compound  symmetry  system  expt.  functional  mean atomic volume [Å3/atom]
hexagonal rubidium antimonide  P63/mmc  -  -  r²SCAN  49.4
B2PSb  R3m  +3% biaxial strain in the (0001) plane  -  rev-vdW-DF2  15.9
Ca2IP  R-3m  at 8 GPa  Ca2IP (R-3m) at ambient pressure: volume 29.75 Å³/atom (diffraction)  PET-OMat-S (machine-learned potential)  25.4
LiZn3  P63/mmc  -  -  PET-OMAD-S (machine-learned potential)  13.5
hcp yttrium  -  (0001) in-plane biaxial strain of +0.5%  unstrained Y (P63/mmc): volume 33.18 Å³/atom (diffraction)  AM05  31.9
LaZn  Pm-3m  -  volume 26.37 Å³/atom (diffraction)  GGA-PBEsol  25.1
gallium antimonide  -  at 6 GPa  -  PBE+D3(BJ)  26.2
BaSrMg4Sb4  C2/m  -  -  GGA-PBEsol  30.7
zinc-blende GaAs  F-43m  -  volume 22.59 Å³/atom (diffraction)  PET-OMat-S (machine-learned potential)  23.8
Al2As2InN  I-4m2  -  -  r²SCAN  19.1
In2Sr  P63/mmc  -  -  PET-MAD-S 1.6 (machine-learned potential)  29.8
hexagonal diamond silicon  P63/mmc  at 4 GPa  Si (Fd-3m) at ambient pressure: volume 20.02 Å³/atom (diffraction)  SCC-DFTB (tight binding)  19.6
HfNb2N3  I4/mmm  -  -  GGA-PBEsol  10.9
wurtzite ZnTe  P63mc  -  volume 27.59 Å³/atom (diffraction)  GGA-PBEsol  28.0
LaAgPb2  P4/nmm  -  -  GGA-PBEsol  26.7
B3 aluminum phosphide  -  -  -  GGA-PBE  20.9
fluorite-type PtSn2  -  -  volume 22.19 Å³/atom (diffraction)  SCAN  21.9
calcium oxide  -  -  volume 13.92 Å³/atom (300 K, diffraction)  PBE+D3(BJ)  13.7
InPS4  I-4  -  volume 23.87 Å³/atom (diffraction)  r²SCAN  24.9
CuAu-I-type GaSb0.5As0.5  -  -  -  GGA-PBEsol  25.6
MnP-type platinum silicide  -  -  volume 14.79 Å³/atom (diffraction)  GGA-PBEsol  14.9
magnesium cyanamide  R-3m  (0001) in-plane biaxial strain of -1.2%  -  MACE-MPA-0 (machine-learned potential)  11.3
GeSi3  P3m1  -0.5% uniaxial strain along [0001]  -  GFN1-xTB (tight binding)  22.5
L12 AlZr3  -  at 2 GPa  AlZr3 (Pm-3m) at ambient pressure: volume 21.18 Å³/atom (diffraction)  EAM (force field)  21.9
V  Im-3m  +1.5% uniaxial strain along [001]  unstrained V (Im-3m): volume 13.83 Å³/atom (diffraction)  GGA-PBEsol  13.0
C4HfTa3  I4/mmm  -  -  GGA-PBEsol  11.2
CuMo  P4/mmm  -  -  PET-MAD-S 1.6 (machine-learned potential)  13.7
NNaOSi  R3m  -  -  WC  16.3
BGaNP  P3m1  -  -  MACE-MPA-0+D3(BJ) (machine-learned potential)  11.7
zinc selenide  -  -  volume 22.55 Å³/atom (diffraction)  DFT-LDA  21.5
BaBiLi  P63/mmc  -  -  PET-OMAD-S (machine-learned potential)  32.3
iridium  -  at 2.5 GPa  Ir (Fm-3m) at ambient pressure: volume 14.15 Å³/atom (diffraction)  GGA-PBE  14.4